Simulation summary

dhcp Al, under biaxial strain of +1% in the (0001) plane
functional: EAM (force field)
cell volume per atom: 17 Å³/atom
observed: unstrained Al (Fm-3m): volume = 16.60 Å³/atom (diffraction)

zinc blende ZnTe, under biaxial strain of +0.75% in the (001) plane
functional: MACE-MPA-0 (machine-learned potential)
cell volume per atom: 30 Å³/atom
observed: unstrained ZnTe (F-43m): volume = 28.22 Å³/atom (diffraction)